Within r2SCAN meta-GGA, MgHg2Te3 (space group P-3m1) is found to have a volume of 28 Å³ per atom.

tetragonal CaRhAs (space group No. 131) was studied in r2SCAN meta-GGA, where its volume equals 25 Å³ per atom.

tetragonal NpFe2Si2 (space group No. 139) was studied in MACE-MPA-0 (machine-learned potential), where its volume equals 15 Å³ per atom.

rhombohedral BaMgZn2 (space group No. 160) was studied in PET-MAD-S 1.6 (machine-learned potential), where its volume equals 28 Å³ per atom.

Within vdW-DF3-opt2, MgSc2HfO6 (space group R-3) is found to have a volume of 12 Å³ per atom.

Within PET-OMat-S+D3(BJ) (machine-learned potential), Ruddlesden–Popper Sr3Ti2O7 (space group No. 139) (biaxially strained by -4.5% in the (110) plane) is found to have a volume of 12 Å³ per atom. Measurements on unstrained Sr3Ti2O7 (I4/mmm) find a volume of 12.92 Å³/atom (diffraction).

B5P2AsSb2 (space group R3m) (R3m order with 25% unlike pairs) was studied in PET-OMAD-S (machine-learned potential), where its volume equals 14 Å³ per atom.

Sc2MnCuAl4 (space group Amm2) was studied in DFT (PBEsol), where its volume equals 16 Å³ per atom.

Within HSE06+D3(BJ), triclinic C4N5S3 (space group No. 2) (3 GPa) is found to have a volume of 12 Å³ per atom. When C4N5S3 (P-1) at ambient pressure is measured, the volume is 13.91 Å³/atom (293 K, diffraction).

Within r2SCAN meta-GGA, cubic Mo3Cu (space group No. 223) is found to have a volume of 15 Å³ per atom.

Within PET-OMAD-S (machine-learned potential), trigonal SnSi5 (space group No. 164) is found to have a volume of 22 Å³ per atom.

hexagonal PdSn (space group No. 191) was studied in DFT-LDA, where its volume equals 20 Å³ per atom. In the lab, PdSn (Pnma) shows a volume of 18.74 Å³/atom (diffraction).

orthorhombic Os4O5 (space group No. 63) was studied in r2SCAN meta-GGA, where its volume equals 12 Å³ per atom.

orthorhombic InGa3P2Sb2 (space group No. 35) (under uniaxial strain of +3% in the [100] direction) was studied in PET-OMat-S (machine-learned potential), where its volume equals 27 Å³ per atom.

SiN2 (space group Pa-3) (+1.2% biaxial strain in the (001) plane) was studied in HSE06 hybrid DFT, where its volume equals 7 Å³ per atom.

Within r2SCAN meta-GGA, Ta5Se4 (space group I4/m) is found to have a volume of 19 Å³ per atom.